Calculated properties

According to BLYP+D3(BJ), K4CdAs2 (R-3m) has a volume of 36.0 Å³ per atom. Experimentally, it has a volume of 38.42 Å³/atom (diffraction).